LDA (VWN) predicts that CsPbBrCl2 perovskite [P4/mmm] (remark: doubtful: it includes the strain energy of another functional's geometry) has an energy of mixing from CsPbBr3 and CsPbCl3 in the Pm-3m structure of 1.579 meV/atom.
rev-vdW-DF2 predicts that a N-on-C substitution (N_C) (site 4 of 5) in Al4HfZrC5 [R3m] (site fraction 1/15) has a density of states within about 0.4 eV of the Fermi level of 0.100 states/eV per atom.
PBE+D3(BJ) gives a neutral Sn vacancy defect (Vac_Sn) in HfZrSnSe6 [P3m1] (36-atom host supercell, chemical potentials taken from the elemental phases) (remark: doubtful) a defect formation energy of 4.5 eV.
DFT-LDA gives w-InN(10-10) surface (thickness t = 6.1 Å) a computed smallest direct gap of 0.621 eV. When bulk InN (P63mc) is measured, the band gap is 0.7 eV (photoluminescence).
r2SCAN+rVV10 predicts that Hf2NbTi5Si8 [Pmm2] has a density of states within about 0.4 eV of the Fermi level of 0.515 states/eV per atom.
DFT (PBEsol) gives Sc3Al2N5(100) surface [C2/m] (thickness t = 13.3 Å) an ionization energy of 4.9 eV.
PET-MAD-S 1.6 (machine-learned potential) predicts that the (100) surface of TiMoN [I-4m2] (8.5 Å film) has a surface energy of 2.2 J/m2.
PBE+D3 predicts that a 2D slab of Sb2Se2Te [R3m] (1-layer slab) (remark: doubtful) has an electron affinity of 4.2 eV.